First-principles data

According to PET-OMat-S (machine-learned potential), AlN (F-43m) ((001) plane strained biaxially by -3%) has an energy relative to the unstrained cell of 18.62 meV/atom and a mean in-plane stress, positive in tension of -9.677 GPa.
At the r2SCAN+rVV10 level, MoNbS4 (Amm2) (remark: doubtful: it includes the strain energy of another functional's geometry) shows an energy of formation of -1.1 eV/atom.
At the DFT (r2SCAN) level, SnCu2BeSeS3 (P1) shows an energy of formation of -0.6 eV/atom.
According to DFT (r2SCAN), Al2CuNiCo (P3m1) (sheared by +3% between the [0001] and [1-100] axes) has a density of states within about 0.2 eV of the Fermi level of 0.540 states/eV per atom, an energy relative to the unstrained cell of 1.899 meV/atom and a shear stress of 1.576 GPa.
At the DFT (r2SCAN) level, Al2B4As3Sb3 (P3m1) (at the lattice parameters of Ga2B4As3Sb3) shows a calculated smallest direct gap of 0.550 eV.
At the PBEsol+SOC level, Mn4Fe2AlPb (I4/mmm) shows a density of states within about 0.4 eV of the Fermi level of 0.981 states/eV per atom, a largest spin moment on one atom of 2.200 μB, a largest orbital moment on one atom, in size of 0.051 μB and an energy of mixing from Mn2FePb and Mn2FeAl in the P4/mmm structure of 65.03 meV/atom.
At the OFR2 level, Zr3N2S (P63/mmc) shows a density of states within about 0.4 eV of the Fermi level of 0.311 states/eV per atom.
At the hybrid DFT (HSE06) level, Zn3Cd2SSe4 (R3m) shows a calculated band gap of 1.8 eV.
At the DFT-PBEsol level, Al4NbTaHf6 (C2/m) shows a volume of 19 Å³/atom.
According to DFT-PBEsol, Y4SiGeS2 (I-4m2) has an energy of formation of -1.5 eV/atom.
At the hybrid DFT (HSE06) level, Cu3PS4 (P-43m) shows a volume of 18 Å³/atom. When Cu3PS4 (Pmn21) is measured, the volume is 17.52 Å³/atom (diffraction).
At the hybrid DFT (HSE06) level, hcp Hf (P63/mmc) (+1% biaxial strain in the (10-10) plane) (remark: without LO-TO splitting) shows a top optical phonon of 96 cm-1.
At the DD-r2SCANH level, HfSiC2 (P63mc) (at 5 GPa) shows a calculated band gap of 1.8 eV.
At the DFT (r2SCAN) level, Bi3Sn2Ag (Cc) (remark: doubtful: it includes the strain energy of another functional's geometry) shows an energy of formation of 0.1 eV/atom.
At the r2SCAN+D3(BJ) level, BiSbTe3 (Pmn21) shows a density of 6.879 g/cm³, a mean distance to the nearest neighbour of 2.915 Å, a lattice constant a of 4.292 Å, a lattice constant b of 13.13 Å, a lattice constant c of 12.22 Å and a mean distance from the Te site to its first shell of neighbours of 2.988 Å.
According to HSE12s, AgLa5 (P4/mmm) (+3% equibiaxial strain in (110), other strain components zero) has a lowest optical phonon at the zone centre (negative if imaginary) of 39.08 cm⁻¹.